At the r2SCAN+U level, triclinic lithium mercury titanium fluoride (LiHg₂TiF₆) (space group P1̄, triclinic) shows an atomic volume of 18.0 Å³ per atom.
At the r²SCAN level, monoclinic cesium thallium scandium fluoride (Cs₂TlScF₆) (space group P2₁/c, monoclinic) shows an atomic volume of 20.5 Å³ per atom.
Experiment gives ZrTe (P-6m2) a volume of 23.68 Å³/atom (diffraction). At the r2SCAN+rVV10 level, hexagonal zirconium telluride (ZrTe) (space group P6̄m2, hexagonal) shows an atomic volume of 24.0 Å³ per atom.
At the r2SCAN+rVV10 level, hexagonal lithium silver germanide (Li₃AgGe) (space group P6₃/mmc, hexagonal) shows an atomic volume of 17.0 Å³ per atom.
According to r²SCAN, hexagonal intermetallic DyIrSn (space group P6̄2m, hexagonal) has an atomic volume of 20.9 Å³ per atom.
At the HSE level, trigonal Ba₆Mn₂PdTe₃O₁₈ (space group P3̄m1, trigonal) shows an atomic volume of 13.9 Å³ per atom.
At the r²SCAN level, monoclinic Ca₃B₂O₄F₄ (space group C2, monoclinic) shows an atomic volume of 12.3 Å³ per atom.
When WCl6 (R-3) is measured, the volume is 25.50 Å³/atom (diffraction). According to r²SCAN, WCl6 (space group R-3) has an atomic volume of 27.6 Å³ per atom.
In the lab, LaCo5 (P6/mmm) shows a volume of 14.96 Å³/atom (diffraction). According to r²SCAN, orthorhombic intermetallic LaCo₅ (space group Cmmm, orthorhombic) has an atomic volume of 14.8 Å³ per atom.
According to r²SCAN, orthorhombic protactinium cobalt germanide (PaCoGe) (space group Pnma, orthorhombic) has an atomic volume of 18.3 Å³ per atom.
At the r²SCAN level, hexagonal rubidium osmium niobium oxide (Rb₂OsNbO₆) (space group P6₃mc, hexagonal) shows an atomic volume of 14.5 Å³ per atom.
At the GGA-PBE level, LaFe2P2 (space group I4/mmm) shows an atomic volume of 15.9 Å³ per atom.
At the r2SCAN+rVV10 level, orthorhombic nickel zinc boride (Ni₂ZnB₂) (space group Cmmm, orthorhombic) shows an atomic volume of 9.0 Å³ per atom.
According to HSEsol, tetragonal Rb₂CdSiS₄ (space group I4̄2m, tetragonal) has an atomic volume of 25.3 Å³ per atom.
At the r²SCAN level, rhombohedral intermetallic La₂Ni₉Zn₈ (space group R3̄m, rhombohedral) shows an atomic volume of 14.0 Å³ per atom.
At the r²SCAN level, ruarsite (RuAsS) (space group P2₁/c, monoclinic) shows an atomic volume of 16.2 Å³ per atom.
When Tb3Fe5O12 (Ia-3d) is measured, the volume is 12.02 Å³/atom (diffraction). According to r2SCAN+U, Tb₃Fe₅O₁₂ garnet has an atomic volume of 12.0 Å³ per atom.
When BaLaCuO2(BO3) (P4bm) is measured, the volume is 12.96 Å³/atom (diffraction). According to r²SCAN, tetragonal BaLaCuO₂(BO₃) (space group P4bm, tetragonal) has an atomic volume of 13.0 Å³ per atom.
As measured, TiTe2 (P-3m1) has a volume of 26.76 Å³/atom (diffraction). According to r2SCAN+D4, rhombohedral titanium telluride (TiTe₂) (space group R3̄m, rhombohedral) has an atomic volume of 28.6 Å³ per atom.
At the GGA-PBE level, orthorhombic barium magnesium arsenide (Ba₂MgAs₂) (space group Ibam, orthorhombic) shows an atomic volume of 32.5 Å³ per atom.
At the r²SCAN level, hexagonal intermetallic UNi₃Al₂ (space group P6/mmm, hexagonal) (no spin) shows an atomic volume of 14.4 Å³ per atom.
At the r2SCANh level, MgZnSeS (space group I212121) shows an atomic volume of 22.7 Å³ per atom.
In experiments on VF4 (P21/c), the volume is 12.83 Å³/atom (diffraction). At the r2SCANh level, VF4 (space group P21/c) shows an atomic volume of 12.8 Å³ per atom.
At the r²SCAN level, C3N4 (space group P63/m) shows an atomic volume of 6.1 Å³ per atom.
At the r²SCAN level, hexagonal cesium antimonide (Cs₃Sb₇) (space group P6₃, hexagonal) shows an atomic volume of 52.1 Å³ per atom.
According to r2SCANh, CuZn2GaSe4 (space group Pmn21) has an atomic volume of 22.3 Å³ per atom.
According to r²SCAN, monoclinic lithium iron nitride (Li₃FeN₂) (space group P2₁/m, monoclinic) has an atomic volume of 9.3 Å³ per atom.
At the r2SCAN+U level, orthorhombic V₄O₉(OH) (space group Aem2, orthorhombic) shows an atomic volume of 12.3 Å³ per atom.
At the r²SCAN level, cubic actinium iridium sulfide (AcIrS) (space group P2₁3, cubic) shows an atomic volume of 22.0 Å³ per atom.
When KBr (Fm-3m) is measured, the volume is 35.94 Å³/atom (diffraction). According to HSEsol, rock salt KBr has an atomic volume of 35.1 Å³ per atom.
At the HSE level, cubic K₂FeIO₆ (space group Fm3̄m, cubic) shows an atomic volume of 12.0 Å³ per atom.
When La2MoO6 (I-42m) is measured, the volume is 14.85 Å³/atom (diffraction). According to r²SCAN, La2MoO6 (space group I-42m) has an atomic volume of 16.6 Å³ per atom.